hexagonal Cu2ZrSn [P63/mmc] by r²SCAN -> E_f -0.3 eV per atom
trigonal LiGeSbSe3 [P3m1] by r2SCAN+rVV10 -> E_f -0.5 eV per atom
rhombohedral Pt3In4 [R-3m] by r²SCAN -> E_f -0.6 eV per atom
tetragonal CeRu2Si2 [I4/mmm] by r²SCAN -> E_f -0.9 eV per atom
trigonal PrRhI [P-3m1] by r2SCAN+D4 -> E_f -1.1 eV per atom
cubic Pb8Ti7WO24 [Pm-3m] by HSE06 -> E_f -2.2 eV per atom
hexagonal Nb4AlC2 [P63/mmc] by r²SCAN -> E_f -0.6 eV per atom
tetragonal RbDySe4 [P4/nbm] by r2SCAN+rVV10 -> E_f -1.4 eV per atom
tetragonal Pd7SnSb2 [I4/mmm] by r²SCAN -> E_f -0.4 eV per atom
LiCaN [P42/mmc] by HSE06 -> E_f -0.6 eV per atom; vs measured: LiCaN (Pnma): formation enthalpy -0.749 eV/atom (powder, high-temperature oxide melt drop solution calorimetry)
Ba2PdAl [R3m] by optB86b-vdW -> E_f -0.4 eV per atom
rhombohedral Fe3Co2Al3 [R3m] by r²SCAN -> E_f -0.3 eV per atom